At the Tersoff (force field) level, monoclinic Ge1 Si7 (space group Cm, monoclinic) (at 1 gigapascals) shows a volume of 20 Å³/atom.
At the PET-OMat-S (machine-learned potential) level, pyrophanite (MnTiO3) (space group R-3) (-4.5% biaxial strain in the (0001) plane) shows a volume of 11 Å³/atom. In the lab, unstrained MnTiO3 (R-3) shows a volume of 10.89 Å³/atom (diffraction).
According to SevenNet-0 (machine-learned potential), hexagonal Ir6 Li1 P4 (space group P-6m2, hexagonal) has a volume of 14 Å³/atom.
At the SevenNet-l3i5 (machine-learned potential) level, orthorhombic NaCuO₂ (sodium cuprate(III)) (space group Cmcm, orthorhombic) shows a volume of 14 Å³/atom. When NaCuO2 (C2/m) is measured, the volume is 11.45 Å³/atom (diffraction).